hybrid DFT (HSE06) run on CoPt2Ni4 (space group C2/m), (100) surface, 8.4 Å film finished: DOS within ~0.2 eV of E_F = 0.298 states/eV per atom, spin polarization near E_F = -15.65 %, maximum spin magnetic moment on a single atom = 2.344 Bohr magnetons
DFT (r2SCAN) run on V3RuNi3Si5 (space group R3m), Nb substituting for V (site 2 of 3), 1 in 9 finished: energy of substitution = 0.00 eV
hybrid DFT (HSE06) run on TiCdO₃ (space group Pmc2₁) finished: theoretical largest eigenvalue gap in the neighborhood of the Fermi level = 3.965 eV, theoretical energy gap between occupied and unoccupied states = 3.965 eV; vs measured: TiCdO3 (phase not stated): band gap = 2.8 eV
DFT (PBEsol) run on ordered Ba₂Si₀.₅Ge₀.₅ (space group R3̄m) (remark: without LO-TO splitting) finished: ω_max(Γ) = 184 cm⁻¹
DFT (PBEsol) run on Cu₃Bi₂YO₆ (space group C2/m) (remark: doubtful: the cell and its end members may not have kept one structure) finished: ΔE_mix vs. R3̄m YCuO₂ and R3̄m BiCuO₂ = -10.42 meV/atom
DFT-LDA run on Cu₂Pd₃Mg (space group P3̄m1) finished: DOS within ~0.2 eV of E_F = 0.211 states/eV per atom
hybrid DFT (HSE06) run on Au₄Nb(110) slab (space group I4/m), 13.5 Å thick finished: theoretical energy band gap = 0.00 eV
r2SCAN+D3(BJ) run on W₄TaS₈Se₂ (space group Cm), 2D form, 2 ML finished: average nearest-neighbor distance ⟨d_NN⟩ = 2.423 Å, out-of-plane distance between the outermost atoms = 9.573 Å, average layer-to-layer distance = 6.197 Å
DFT (PBEsol) run on Pt₅Ti₃ (space group P4/mmm), neutral vacancy on the platinum sublattice (V_Pt) (next to 2 Pt and 8 Ti), supercell size: 32 atoms, chemical potential limit: Pt-rich finished: formation energy = 2.62 eV
hybrid DFT (HSE06) run on InFe₂Hf₃(101) slab (space group P4/mmm), 11.7 Å thick finished: DOS within ~0.2 eV of E_F = 0.402 states/eV per atom
SCAN+rVV10 run on inverse Heusler CoMn₂Sb finished: total magnetic moment per atom = 1.00 Bohr magnetons per atom; vs measured: saturation moment per atom = 0.98 μB (polycrystal, 5 K, SQUID)
DFT (r2SCAN) run on SnSr₂O₄ (space group P4₂/ncm), sodium incorporated on the tin sublattice (Na_Sn), 1 of 4 replaced (remark: doubtful) finished: energy of substitution = 6.98 eV
vdW-DF-cx run on VBiZn₂O₆ (space group P1̄), cadmium incorporated on the bismuth sublattice (Cd_Bi), 1 of 4 replaced finished: net spin magnetisation per cell = 0.999 Bohr magnetons, maximum spin magnetic moment on a single atom = 0.664 Bohr magnetons
AM05 run on TlKMg₂Cs₂Te₄ (space group Cm) finished: average electron effective mass = 0.37 m₀
DFT-LDA run on hexagonal LiO, bromine incorporated on the lithium sublattice (Br_Li) (site 2 of 2), 1 of 16 replaced finished: theoretical largest eigenvalue gap in the neighborhood of the Fermi level = 1.700 eV, theoretical energy gap between occupied and unoccupied states = 1.700 eV; vs measured: undoped LiO (P63/mmc): optical gap = 3.0 eV (powder, 295 K, UV/Vis diffuse reflectance)
DFT (PBEsol) run on Au3Ag6In2, (001) film, about 10 Å thick (on the ordered crystal's own axes) (remark: doubtful) finished: DOS within ~0.2 eV of E_F = 0.301 states/eV per atom
DFT-LDA run on InSe (space group Pmmn), Cd substituting for In (6-fold site), 1 in 12 finished: energy of substitution = 0.25 eV
HISS run on Cd₂MgSSe₂ (space group Cmc2₁) finished: average electron effective mass = 0.19 m₀
hybrid DFT (HSE06) run on GaNa₃I₄ (space group I4/mmm) finished: theoretical largest eigenvalue gap in the neighborhood of the Fermi level = 2.707 eV, theoretical energy gap between occupied and unoccupied states = 2.707 eV
DFT (r2SCAN) run on Bi2Fe4SO8 (space group Pm), far pair (remark: not the ground state) finished: unit-cell edge length a = 8.543 Å, lattice parameter b = 6.179 Å, cell parameter along the c axis = 8.450 Å, shortest S–S distance = 4.744 Å
DFT (r2SCAN) run on La2Ni2GeAs (space group P-6m2) finished: unit-cell edge length a = 4.149 Å, cell parameter along the c axis = 8.419 Å
DFT-LDA run on SnPbS₂(010) slab (space group C2/m), 8.2 Å thick finished: IP = 4.89 eV
r2SCAN+SOC run on Y₆N₅F(010) slab (space group C2/m), 15.5 Å thick finished: DOS within ~0.2 eV of E_F = 0.212 states/eV per atom
SG4 run on Al₃Sc₄N₇ (space group C2/m), zinc incorporated on the aluminum sublattice (Zn_Al) (site 1 of 2), 1 of 9 replaced finished: energy of substitution = 3.69 eV